According to OFR2, LuScP2 in R-3m has a computed band gap of 0.00 eV.
According to r²SCAN+D3(BJ), SnSSe in Cmc2_1, No. 36 has a cell volume per atom of 24.7 Å³ per atom.
At the DFT-r2SCAN level, Cu2GaBSe4 in Ama2, No. 40 (remark: doubtful: it includes the strain energy of another functional's geometry) shows a heat of formation of -0.33 eV atom⁻¹.
At the DFT-r2SCAN level, HP2-SiS2 shows a me* of 0.92 m_e.
According to vdW-DF-C09, NiZrGeAs in P4/nmm, No. 129 has a magnetic moment of 0.04 Bohr magnetons per atom.
According to MACE-MPA-0 (machine-learned potential), magnetite (Fe3O4) (+2% strain applied along the [110] axis) has a cell volume per atom of 11.5 Å³ per atom. In experiments on unstrained Fe3O4 (Fd-3m), the volume is 10.56 Å³/atom (diffraction).
According to MACE-MPA-0 (machine-learned potential), Ru2NiSi2 in I4mm has a C44 of 94.43 GPa, a Poisson's ratio (Voigt–Reuss–Hill average) of 0.328, a longitudinal sound velocity vl (polycrystalline) of 6.647 km/s, a transverse elastic wave velocity in the polycrystal of 3.365 km/s and a ΘD (elastic) of 487.5 K.
According to DFT-PBEsol, Cr3AgO8 in C2/m has a heat of formation of -1.65 eV atom⁻¹.
At the DFT-PBEsol level, Co2NiMoO6 in R3, No. 146 shows a heat of formation of -1.27 eV atom⁻¹.
At the PBEsol+SOC level, Sc3CoIn2 in P4/mmm, No. 123 (at 5 GPa) shows a magnetic moment of 0.00 Bohr magnetons per atom.
At the SevenNet-0 (machine-learned potential) level, half-Heusler TiPdGe (remark: without LO-TO splitting) shows a highest optical phonon frequency at Γ of 192 cm^-1.
According to BEEF-vdW, Mn2FeCo4Ni5 in Pmm2 has an electronic DOS in a window of about ±0.4 eV centered on the Fermi energy of 1.165 states/eV per atom, a spin polarisation near the Fermi level of -3.39 % and a largest local spin magnetic moment μ_spin of 2.897 μ_B.
According to DFT-PBEsol, Li3BrI2 in Imm2, No. 44 has a VRH shear modulus G of 5.23 GPa, an E_Hill of 14.29 GPa, a Poisson's ratio (Voigt–Reuss–Hill average) of 0.364, a longitudinal sound velocity vl (polycrystalline) of 2.702 km/s and a transverse elastic wave velocity in the polycrystal of 1.247 km/s.
At the DFT-HSE06 level, Cu2CdGeS2Te2 in Ama2, No. 40 (remark: doubtful) shows a computed band gap of 0.37 eV.
At the HSEsol level, Nb6InSn in Pm-3, No. 200 shows a computed band gap of 0.00 eV.
At the r²SCAN-L level, AgCu2GaS4 in Pmn2_1, No. 31 (-1% strain applied along the [001] axis) shows an electronic DOS in a window of about ±0.4 eV centered on the Fermi energy of 0.698 states/eV per atom.